{"compound": "W3Pt", "space_group": "Pm-3m", "method": "PBE", "average volume per atom [Å3/atom]": 16}
{"compound": "CdMnSe2", "space_group": "Cm", "system": "+1.5% uniaxial strain along [001]", "method": "PBEsol", "average volume per atom [Å3/atom]": 26}
{"compound": "CoIr2NiSi4", "space_group": "Pm", "method": "MACE-MPA-0 (machine-learned potential)", "average volume per atom [Å3/atom]": 13}
{"compound": "ordered Sn0.5Si0.5O2", "space_group": "Cmmm", "system": "+1% uniaxial deformation along [001]", "method": "PBEsol", "average volume per atom [Å3/atom]": 10}
{"compound": "FeBi", "space_group": "Cmcm", "method": "PBEsol", "remark": "not the ground state", "average volume per atom [Å3/atom]": 19}
{"compound": "ordered NiAs0.5Sb0.5", "space_group": "P-6m2", "system": "+3% uniaxial deformation along [11-20]", "method": "r2SCAN", "average volume per atom [Å3/atom]": 16}
{"compound": "ScCu2InO4", "space_group": "P2/m", "system": "-1.5% uniaxial deformation along [100]", "method": "SevenNet-0 (machine-learned potential)", "average volume per atom [Å3/atom]": 14}
{"compound": "SnMgGe2N4", "space_group": "Cm", "method": "MACE-MPA-0+D3(BJ) (machine-learned potential)", "average volume per atom [Å3/atom]": 13}
{"compound": "Y2AsPO8", "space_group": "I-42d", "method": "PBEsol", "average volume per atom [Å3/atom]": 26}
{"compound": "TiCu2Al", "space_group": "P4/mmm", "method": "LDA", "average volume per atom [Å3/atom]": 13, "lab value": "TiCu2Al (Fm-3m): volume 13.66 Å³/atom (diffraction)"}
{"compound": "Ni3Fe", "space_group": "R-3m", "method": "PBEsol", "average volume per atom [Å3/atom]": 11, "lab value": "Ni3Fe (Pm-3m): volume 11.14 Å³/atom (diffraction)"}
{"compound": "MgNiO2", "space_group": "R-3m", "system": "+1.2% biaxial strain in the (0001) plane", "method": "rigid-ion Morse (force field)", "average volume per atom [Å3/atom]": 10}
{"compound": "ordered PbS0.8Se0.2", "space_group": "C2/m", "method": "LDA", "average volume per atom [Å3/atom]": 26}
{"compound": "CuScCl2Br2", "space_group": "Cm", "method": "PBE+D3(BJ)", "average volume per atom [Å3/atom]": 25}
{"compound": "ordered Ga1.5Al0.5O3", "space_group": "Cm", "method": "PBEsol", "average volume per atom [Å3/atom]": 10}
{"compound": "Li2AgPb", "space_group": "F-43m", "method": "PBEsol", "average volume per atom [Å3/atom]": 18, "lab value": "volume 18.61 Å³/atom (diffraction)"}